Simulation summary

Calculations on a two-dimensional crystal of TaMoTe3Se with WC yield a formation energy of -0.30 eV/atom. With HSEsol, we obtain for SrBiO2I (100) [Cmcm] (5.9 Å thick) a theoretical smallest direct gap of 3.616 eV. Calculations on a neutral Zn-on-Ni antisite in L10 NiZn [P4/mmm] (32-atom cell) with DFT-PBE yield a mean outward shift of the defect site's first shell of neighbours of 0.028 Å and a largest shift of a host atom of 0.063 Å. Calculations on Al3B2P5 (100) [Imm2] (3.6 Å thick) with HSE06@PBE yield a theoretical smallest direct gap of 2.612 eV. Calculations on ZnGeCSe [R3m] with vdW-DF2 (remark: doubtful: it includes the strain energy of another functional's geometry) yield a formation energy of 0.26 eV/atom. Experimentally, GeSe (Pnma) has an electron affinity of 4.27 eV (ionisation energy less the band gap). Calculations on a two-dimensional crystal of alpha-GeSe (3-layer) with DFT (LDA) yield an electron affinity of 3.93 eV. With DFT-PBEsol, we obtain for the neutral v_Si defect (site 2 of 5) in Si5Ge3 [P1] (supercell size: 32 atoms) a theoretical gap between filled and empty levels of 0.000 eV. With PBE+D3(BJ), we obtain for a two-dimensional crystal of Pt2Se3Te a lattice constant a of 3.816 Å, a lattice constant b of 6.602 Å, a mean distance to the nearest neighbour of 2.562 Å, a height between the outermost atoms of 7.688 Å and a mean distance from Se to its 3 nearest neighbours of 2.552 Å. With DFT-PBE, we obtain for the neutral v_Ca defect (7-fold site) in Ca3Al2Ge2 [Immm] (supercell size: 35 atoms) a mean outward shift of the defect site's first shell of neighbours of -0.049 Å and a largest shift of a host atom of 0.429 Å. With PBE+D3(BJ), we obtain for Cs2Au2I5Br [Fmm2] a hole mass (harmonic mean over directions) of 0.243 m_e. With DFT-PBEsol, we obtain for CuAlW2O8 [C2/c] a volume of 10.4 Å³/atom. With HSE06@PBE, we obtain for monoclinic NaOH (010) [P2_1/m] (6.7 Å thick) a theoretical band gap of 4.27 eV. Calculations on a sheet of Sb4SSe3Te2 [Cm] (1 layer) with HSE06@PBE yield a theoretical band gap of 1.19 eV. With HSE06@PBE, we obtain for Na3BS3 [C2/c] a theoretical band gap of 3.67 eV. With DFT-PBEsol, we obtain for HfMoN2 [P-6m2] a density of states within about 0.2 eV of the Fermi level of 0.444 states/eV per atom and a mean Fermi velocity of 4.815 10⁵ m/s. Calculations on a two-dimensional crystal of 1T-PtSSe (4-layer) with DFT (LDA) (remark: doubtful) yield a work function of 5.57 eV.